| Crystal | Symmetry | System | experiment | Method | Calculated bandgap [eV] |
|---|---|---|---|---|---|
| Cs6NiCdO2 | P-6m2 | -0.5% isotropic strain within the (10-10) plane | - | DFT (PBEsol) | 0.0 |
| TiRuIrAl | P4mm | under uniaxial strain of +1.5% in the [001] direction | - | DFT (PBE) | 0.0 |
| AuCuSn2 | P-3m1 | under uniaxial strain of +2.4% in the [0001] direction | - | r2SCAN+D3(BJ) | 0.0 |
| K2NaCl3 | P-3m1 | +1.5% biaxial strain in (0001), no Poisson relaxation | - | GW (G0W0@LDA) | 7.9 |
| HgSb4 | P21/c | - | - | DFT (PBE) | 0.2 |
| 27R-silicon carbide | - | - | SiC (6-layer polytype, P63mc): band gap 3.02 eV (an indirect gap, less the exciton's binding energy, at 4.2 K, by photoluminescence) | HSE06 hybrid DFT | 2.9 |
| ordered Ga0.5Al0.5N | P4/mmm | +0.8% isotropic strain within the (001) plane | - | DFT-LDA | 0.9 |
| ordered Hf0.25Ti0.75O2 | C222 | +3% isotropic strain within the (100) plane | - | GW (G0W0@PBEsol) | 3.9 |